[r2SCAN] Rh2CuZn8 (Immm): atomic volume = 14 Å³/atom
[r²SCAN+rVV10] orthorhombic Tl2MgCl3F (Immm): atomic volume = 24 Å³/atom
[r2SCAN] cubic TiMnCoSn (F-43m): atomic volume = 15 Å³/atom
[r²SCAN+rVV10] AuInTe2 (P3m1): atomic volume = 32 Å³/atom
[r2SCAN] RhGeTe (Pbca): atomic volume = 20 Å³/atom
[r2SCAN] rhombohedral CoNi (R-3m): atomic volume = 11 Å³/atom
[r²SCAN+rVV10] triclinic C12H8ClFN4O7 (P-1): atomic volume = 10 Å³/atom
[r²SCAN+rVV10] rhombohedral RbYPo2 (R-3m): atomic volume = 39 Å³/atom
[r2SCAN] SrGa2S4 (I422): atomic volume = 24 Å³/atom
[r²SCAN+rVV10] C7H5LaO7S (P-1): atomic volume = 11 Å³/atom [experimental value: volume 11.18 Å³/atom (293 K, diffraction)]
[r²SCAN+rVV10] K3Ce2PrS6 (C2/m): atomic volume = 28 Å³/atom
[r2SCAN] hexagonal SrAlSi (P6_3/mmc): atomic volume = 25 Å³/atom
[r2SCAN] monoclinic Au5Ge2Sb2 (C2/m): atomic volume = 23 Å³/atom
[r2SCAN] Cs2CuAl3F12 (R-3m): atomic volume = 14 Å³/atom
[r²SCAN+U+rVV10] monoclinic W2OF8 (P2/c): atomic volume = 14 Å³/atom
[r2SCAN] orthorhombic Y2Ag2Ga3 (Cmcm): atomic volume = 20 Å³/atom